Q: What does HSE06 give for IrSe2Br [Pca21]?
A: The calculated direct band gap is 1.98 eV.

Q: What does HSE06 give for NaSCN [Pnma]?
A: The calculated direct band gap is 5.44 eV.

Task: estimate the PBE result for Cs2NaMnCl6 [P42/mnm].
Answer: calculated direct band gap 0.41 eV

Task: estimate the HSE06+D3 result for Tl5Lu3Y2O10 [C2/m].
Answer: calculated direct band gap 2.45 eV, calculated SOC-corrected band gap 2.08 eV, ρ 9.57 g/cc and energy above the convex hull of competing phases 85 meV per atom

Task: estimate the HSE06 result for KSmS2 [R-3m] (remark: 4f levels left out).
Answer: calculated direct band gap 3.71 eV

Q: What does HSEsol give for alpha-Mg3Bi2?
A: The calculated direct band gap is 0.37 eV, the ρ is 5.99 g/cc and the energy above the convex hull of competing phases is -89 meV per atom.
Measurements on it find a density of 5.945 g/cm³ (298 K).

Q: What does HSE06 give for Sn2OF5 [C2/m]?
A: The calculated direct band gap is 3.94 eV.

Q: What does PBEsol give for 2H-SrNiO3?
A: The calculated direct band gap is 1.25 eV.

Task: estimate the HSEsol result for CsAu3S2 [P-3m1].
Answer: calculated direct band gap 2.87 eV, calculated SOC-corrected band gap 2.51 eV, ρ 7.40 g/cc and energy above the convex hull of competing phases -43 meV per atom

Q: What does HSE06 give for Li6SiS4I2 [Cc]?
A: The calculated direct band gap is 4.38 eV.

Task: estimate the HSE06 result for Tl2HgGeTe4 [I-42m].
Answer: calculated direct band gap 0.69 eV

Task: estimate the HSE06 result for Ra2LaSbO6 [Fm-3m].
Answer: calculated direct band gap 5.47 eV

Task: estimate the HSE06 result for KAgAu2Se2 [P2/c].
Answer: calculated direct band gap 2.58 eV, ρ 6.27 g/cc and energy above the convex hull of competing phases -13 meV per atom

Task: estimate the HSE06 result for La2ZnTiO6 [I4/m].
Answer: calculated direct band gap 4.89 eV
Measurements on La2ZnTiO6 (P21/c) find a band gap of 3.9 eV (powder, diffuse reflectance).

Q: What does HSE06 give for MgCN2 [R-3m]?
A: The calculated direct band gap is 5.87 eV and the ρ is 2.45 g/cc.

Task: estimate the PBE0 result for ScAlF6 [Fm-3m].
Answer: calculated direct band gap 10.00 eV, ρ 2.78 g/cc and energy above the convex hull of competing phases -7 meV per atom